{"compound": "cadmium mercury zinc selenide Cd₃HgZn₂Se₆", "space_group": "Cm, monoclinic", "method": "Stillinger-Weber (force field)", "compression modulus [GPa]": 58}
{"compound": "Cs₂NaLaCl₆ (cesium sodium lanthanum chloride)", "space_group": "P4/mmm, tetragonal", "method": "GGA-PBEsol", "compression modulus [GPa]": 20}
{"compound": "antifluorite Mg2Ge", "space_group": "Fm-3m", "method": "r²SCAN", "compression modulus [GPa]": 57, "measured": "bulk modulus = 54.6 GPa (single crystal, from measured single-crystal elastic constants)"}
{"compound": "cubic germanium telluride", "method": "rVV10", "compression modulus [GPa]": 47, "measured": "GeTe (R3m): bulk modulus = 49.9 GPa"}
{"compound": "Zr₂CN", "space_group": "P4/mmm, tetragonal", "method": "GGA-PBE", "compression modulus [GPa]": 237}
{"compound": "HfTiS4", "space_group": "P-3m1", "method": "PET-OMat-S+D3(BJ) (machine-learned potential)", "compression modulus [GPa]": 42}
{"compound": "Ag2Li3Cl4Br", "space_group": "R3m", "method": "MACE-MPA-0 (machine-learned potential)", "compression modulus [GPa]": 23}
{"compound": "geikielite (magnesium titanate)", "method": "rigid-ion Morse (force field)", "compression modulus [GPa]": 165, "measured": "bulk modulus = 161 GPa (single crystal, high-pressure single-crystal X-ray diffraction)"}
{"compound": "MgPb₂SeTe₂", "space_group": "P3m1, trigonal", "system": "external pressure of 3 GPa", "method": "LDA", "compression modulus [GPa]": 65}
{"compound": "ScAlO₃ (scandium aluminate)", "space_group": "Imma, orthorhombic", "method": "GGA-PBEsol", "compression modulus [GPa]": 205, "measured": "ScAlO3 (orthorhombic perovskite, Pnma): bulk modulus = 232 GPa (298 K)"}
{"compound": "GeBiTe2", "space_group": "C2/m", "method": "PET-OMAD-S (machine-learned potential)", "remark": "doubtful: it relaxed to a cell whose proportions differ from the given one's by over 8%", "compression modulus [GPa]": 53}
{"compound": "ScAs (scandium arsenide)", "space_group": "Fm-3m, cubic", "system": "with the lattice vectors of ScSb", "method": "PET-OMAD-S (machine-learned potential)", "compression modulus [GPa]": 37}
{"compound": "iron cobalt oxide Fe₄CoO₅", "space_group": "I4/mmm, tetragonal", "method": "MACE-MPA-0 (machine-learned potential)", "compression modulus [GPa]": 183}
{"compound": "Fe2Co3Ni3", "space_group": "P-4m2", "method": "MEAM (force field)", "compression modulus [GPa]": 200}
{"compound": "Pt", "space_group": "Fm-3m", "method": "PW91", "compression modulus [GPa]": 246, "measured": "bulk modulus = 278.3 GPa (fcc)"}
{"compound": "magnesium niobium carbide MgNbC₂", "space_group": "P4/mmm, tetragonal", "method": "MACE-MPA-0 (machine-learned potential)", "compression modulus [GPa]": 208}
{"compound": "cubic perovskite strontium zirconate", "method": "GGA-PBEsol", "compression modulus [GPa]": 169, "measured": "SrZrO3 (Pnma): bulk modulus = 157 GPa (powder, quoted from McKnight et al. and Knight and Bull)"}
{"compound": "beryllium zinc sulfide BeZnS₂", "space_group": "P3m1, trigonal", "method": "GGA-PBEsol", "compression modulus [GPa]": 85}
{"compound": "ScSb", "space_group": "P63/mmc", "method": "AM05", "compression modulus [GPa]": 52, "measured": "ScSb (Fm-3m): bulk modulus = 58 GPa (powder, synchrotron X-ray diffraction under pressure)"}
{"compound": "intermetallic TaCo", "space_group": "Pm-3m, cubic", "method": "r²SCAN", "remark": "not the ground state", "compression modulus [GPa]": 220}
{"compound": "intermetallic Fe₅Pd₂PtNi₂", "space_group": "P4mm, tetragonal", "method": "PET-OMat-S (machine-learned potential)", "compression modulus [GPa]": 148}
{"compound": "Pb₂F₃Cl", "space_group": "R3m, rhombohedral", "method": "GGA-PBEsol", "compression modulus [GPa]": 43}
{"compound": "titanium niobium nitride TiNb₂N₃", "space_group": "P-3m1, trigonal", "method": "PET-OMat-S (machine-learned potential)", "compression modulus [GPa]": 274}
{"compound": "ZrGeO₄ (zirconium germanate)", "space_group": "Cmmm, orthorhombic", "method": "rigid-ion Morse (force field)", "compression modulus [GPa]": 275, "measured": "ZrGeO4 (I41/a): bulk modulus = 238 GPa (high-pressure angle-dispersive powder X-ray diffraction)"}
{"compound": "nickel copper silicide Ni₃Cu₃Si₂", "space_group": "Pmm2, orthorhombic", "method": "PET-OMat-S (machine-learned potential)", "compression modulus [GPa]": 177}
{"compound": "InGa4P5", "space_group": "I-4m2", "method": "GFN1-xTB (tight binding)", "compression modulus [GPa]": 72}
{"compound": "HfCs₄GeCl₁₂", "space_group": "R-3m, rhombohedral", "method": "PET-OMat-S (machine-learned potential)", "compression modulus [GPa]": 9}
{"compound": "bismuth gallium oxide BiGaO₃", "space_group": "Imma, orthorhombic", "method": "SevenNet-l3i5 (machine-learned potential)", "compression modulus [GPa]": 149}
{"compound": "Co2NI", "space_group": "P-4m2", "method": "GGA-PBEsol", "compression modulus [GPa]": 105}
{"compound": "intermetallic TiWCo₃Al₃", "space_group": "R-3m, rhombohedral", "method": "MACE-MPA-0 (machine-learned potential)", "compression modulus [GPa]": 160}
{"compound": "Ge₁₁Si", "space_group": "Cm, monoclinic", "method": "PET-OMat-S (machine-learned potential)", "compression modulus [GPa]": 58}
{"compound": "manganese zinc sulfide MnZn₂S₃", "space_group": "I-4m2, tetragonal", "method": "MACE-MPA-0 (machine-learned potential)", "compression modulus [GPa]": 65}